DFT results

With HSE06@PBE, we obtain for the w-BN (10-10) surface (P63mc) (11.1 Å film) a computed smallest direct gap of 6.238 eV. In the lab, BN (hexagonal (h-BN), P63/mmc) shows a smallest direct gap of 6.45 eV (film, doped, 300 K, photocurrent excitation spectroscopy).
With HSE06@PBE, we obtain for a 2D sheet of GaS (R-3m) (2 layers) a computed smallest direct gap of 2.976 eV. When GaS (3-layer polytype, R-3m) is measured, the band gap is 2.55 eV (film, room-temperature photoluminescence).
Calculations on the (001) surface of alpha-cristobalite SiO2 (P41212) (8.5 Å film) with HSE06@PBE yield a computed smallest direct gap of 5.751 eV. Experiment gives bulk SiO2 (P42/mnm) an optical gap of 8.75 eV (single crystal, 290 K, optical absorption threshold).
Calculations on a 2D sheet of BeSnS2 (Cm) (3 layers) with PBE+D3 yield a computed smallest direct gap of 2.282 eV.